{"formula": "rock-salt LaTe", "sg": "Fm-3m", "xc": "r2SCANh", "formation enthalpy [eV/atom]": -1.89, "experiment": "formation enthalpy -279.2 kJ/mol (298 K, Knudsen effusion mass spectrometry)"}
{"formula": "rhombohedral Bi₂Se₃", "sg": "R3̄m", "xc": "PET-OMat (a learned potential that was trained on PBE), at its own relaxed structure and not DFT's", "formation enthalpy [eV/atom]": -0.38, "experiment": "formation enthalpy -145.5 kJ/mol (298.15 K, selected average of experimental determinations)"}
{"formula": "orthorhombic V₂C", "xc": "OFR2", "atomic volume [Å^3/atom]": 10.7, "experiment": "volume 10.99 Å³/atom (diffraction)"}
{"formula": "defect chalcopyrite ZnGa₂S₄", "xc": "MS2", "atomic volume [Å^3/atom]": 20.9}
{"formula": "3C-SiC", "sg": "F4̄3m", "xc": "HSE06+D3", "C33 [GPa]": 426, "C44 [GPa]": 270, "C66 [GPa]": 270, "experiment": "C44 256 GPa (cubic)"}
{"formula": "mullite-type BiMn₂O₅", "xc": "r2SCANh", "remark": "in its own antiferromagnetic order", "net magnetic moment μ [Bohr magnetons per atom]": 0.00}
{"formula": "MnP-type RhGe", "xc": "PBE", "atomic volume [Å^3/atom]": 15.5, "experiment": "volume 15.01 Å³/atom (diffraction)"}
{"formula": "α-Sn", "sg": "Fd-3m", "xc": "revPBE+D3", "remark": "the same as without the splitting, since it has no polar mode", "highest Γ-point phonon frequency including LO-TO splitting [cm⁻¹]": 185, "experiment": "zone-centre LO phonon 200 cm⁻¹ (298 K, semiconducting form)"}
{"formula": "cubic AlSb", "sg": "F4̄3m", "xc": "PBE0", "cell parameter a [Å]": 6.168, "experiment": "a = 6.138 Å (zincblende, 300 K)"}
{"formula": "B2 TiCo", "sg": "Pm-3m", "case": "on the r2SCAN structure", "xc": "RPA", "remark": "from hcp Ti and ferromagnetic hcp Co", "formation enthalpy [eV/atom]": -0.31, "experiment": "formation enthalpy -82.6 kJ/mol, or -0.428 eV/atom (298 K, direct synthesis calorimetry)"}
{"formula": "tetragonal Tl₂TeBr₆", "sg": "P4/mnc", "case": "on the r2SCAN+rVV10 structure", "xc": "r2SCANh", "calculated direct band gap [eV]": 2.90, "experiment": "optical gap 2.06 eV (optical)"}
{"formula": "xenotime TbPO₄", "xc": "LDA", "highest Γ-point phonon frequency including LO-TO splitting [cm⁻¹]": 1185}
{"formula": "Hg3AsS4Br", "sg": "P63mc", "xc": "vdW-DF3-opt2", "cell parameter a [Å]": 7.518, "lattice parameter c [Å]": 9.215, "experiment": "a = 7.437, c = 9.347 Å (single crystal, 293 K, single-crystal X-ray diffraction)"}
{"formula": "β-Nb₃Br₈", "xc": "r2SCAN+D3", "remark": "in its own antiferromagnetic order", "net magnetic moment μ [Bohr magnetons per atom]": 0.00}
{"formula": "δ-AuSn", "sg": "P6₃/mmc", "xc": "PBEsol", "atomic volume [Å^3/atom]": 22.6, "experiment": "volume 22.35 Å³/atom (diffraction)"}
{"formula": "rock salt AgCl", "sg": "Fm3̄m", "xc": "BEEF-vdW", "vL [km/s]": 2.94, "shear wave velocity [km/s]": 1.19, "θ_Debye [K]": 140, "experiment": "longitudinal speed of sound 3.114 km/s (rock salt, 295 K, Hill average of single-crystal elastic constants, ultrasonic pulse), transverse speed of sound 1.206 km/s (rock salt, 300 K, Hill average of single-crystal constants, ultrasonic pulse), Debye temperature 180 K"}